Crystal, Space group, Case, Functional, Remark, Result, measured
monoclinic Mg3La2Co2(100) slab, "C2/m, monoclinic", 9.9 Å slab, DFT (r2SCAN), -, density of states within about 0.2 eV of the Fermi level 0.779 states/eV per atom; spin polarisation near the Fermi level -4.65 %; largest spin moment on one atom 1.360 μB, -
orthorhombic Ba2AgO3, "Immm, orthorhombic", "Cl_O center (next to 2 Ag), on 1 of 15 sublattice sites", r²SCAN+D3(BJ), -, density of states within about 0.4 eV of the Fermi level 0.081 states/eV per atom, -
tetragonal LaYGa2, "P4/mmm, tetragonal", -, DFT-PBEsol, -, lowest optical phonon at the zone centre (negative if imaginary) 83.32 cm⁻¹, -
CdZn3Se3Te, P3m1, "(11-20) surface, 8.2 Å film", HISS, -, calculated smallest direct gap 2.834 eV, -
KRuO3, R-3m, "(10-11) surface, 4.5 Å film", DFT-PBEsol, -, density of states within about 0.2 eV of the Fermi level 0.780 states/eV per atom, -
trigonal Ba6Pt2Au, "P-31m, trigonal", "Au_Pt^{0} center, 27-atom host supercell, chemical potentials taken from the elemental phases", PET-OMat-S (machine-learned potential), -, formation energy 0.3 eV, -
tetragonal Fe2Ir3Zn(101) slab, "P4/mmm, tetragonal", 10.4 Å slab, PBEsol+DMFT, -, largest lasting moment of a d shell in the paramagnet 2.504 μB; largest instantaneous moment of a d shell 2.769 μB, -
tetragonal MgSc6SnN8, "P-42m, tetragonal", "S_N center (next to 1 Mg and 3 Sc), on 1 of 16 sublattice sites", DFT-PBEsol, -, substitution energy 0.5 eV, -
rhombohedral RhPd4, "R-3m, rhombohedral", "V_Pd^{0} center (next to 12 Pd), 35-atom simulation cell", BEEF-vdW, -, density of states within about 0.4 eV of the Fermi level 1.711 states/eV per atom, -
tetragonal FePdNi(100) slab, "I4mm, tetragonal", 3.9 Å slab, DFT-PBEsol, -, mean distance to the nearest neighbour 2.398 Å; distance between the film's outermost nuclei 2.806 Å; shortest distance between two atoms 2.244 Å, -
hexagonal Nb2Mn3Rh, "P6_3/mmc, hexagonal", "Nb_Rh^{0} center, 36-atom host supercell, chemical potentials taken from the elemental phases", DFT (r2SCAN), -, formation energy 1.7 eV, -
hexagonal CaHSBr, "P6_3mc, hexagonal", "Cl_Br center, on 1 of 18 sublattice sites", hybrid DFT (HSE06), -, calculated widest gap near the Fermi level 5.358 eV; calculated gap between filled and empty levels 5.358 eV, -
2H-WTe2, P63/mmc, "sheet, 1 layer", hybrid DFT (HSE06), -, calculated band gap 1.5 eV, "WTe2 (1T' monolayer, Pmn21): band gap = 0.06 eV (monolayer, film, ARPES)"
tetragonal Pb7SSe4Te2, "I4mm, tetragonal", "V_Se^{0} center (site 4 of 4), 28-atom simulation cell", DFT-PBEsol, doubtful, net spin moment of the cell 0.167 μB; largest spin moment on one atom 0.050 μB, -
orthorhombic RbFeS2, "Immm, orthorhombic", "Ni_Fe center, on 1 of 8 sublattice sites", hybrid DFT (HSE06), -, calculated widest gap near the Fermi level 1.632 eV; calculated gap between filled and empty levels 1.632 eV; net spin moment of the cell 2 μB; largest spin moment on one atom 3.636 μB, -
cubic La2O3, Ia-3, "Pb substituting for La (site 1 of 2), 1 in 16", hybrid DFT (HSE06), doubtful: it includes the strain energy of another functional's geometry, substitution energy 7.5 eV, -
InGa3Se4, P63mc, "S substituting for Se (site 4 of 4), 1 in 24", r²SCAN+D3(BJ), -, lattice constant a 3.807 Å; lattice constant c 32.63 Å; mean distance from the doped site to its 3 nearest neighbours 2.369 Å; change in volume per atom -0.517 %, -
orthorhombic Sc6FeZn5(001) slab, "Immm, orthorhombic", 20.6 Å slab, MACE-MPA-0 (machine-learned potential), -, surface energy 1.2 J/m2, -
Sr4ZnIn, -, "(110) film, about 8 Å thick, with Al for the outermost In", HSE12+SOC, -, density of states within about 0.2 eV of the Fermi level 0.680 states/eV per atom, -
tetragonal RhSn2(101) slab, "I4/mcm, tetragonal", 8.5 Å slab, hybrid DFT (HSE06), -, calculated band gap 0.0 eV, "bulk RhSn2 (C16, I4/mcm): band gap = 0 eV (a metal, no gap)"
monoclinic Ga3Al2NP4(010) slab, "Cm, monoclinic", 5.6 Å slab, rMS-RPBEl, doubtful: it includes the strain energy of another functional's geometry, surface energy 0.8 J/m2, -
monoclinic La3IrPt2, "C2/m, monoclinic", -, DFT-PBEsol, -, lowest optical phonon at the zone centre (negative if imaginary) 46.65 cm⁻¹, -
La2CuZn4Al3, P-4m2, "Cd substituting for Al (4-fold site), 6.67% Cd", DFT (r2SCAN), -, lattice constant a 4.351 Å; lattice constant c 10.40 Å; mean distance from the doped site to its 4 nearest neighbours 2.606 Å; change in volume per atom 0.620 %, -
orthorhombic Zr5In(100) slab, "Cmmm, orthorhombic", 4.4 Å slab, DFT (r2SCAN), -, mean distance to the nearest neighbour 2.974 Å; distance between the film's outermost nuclei 2.181 Å; shortest distance between two atoms 2.965 Å, -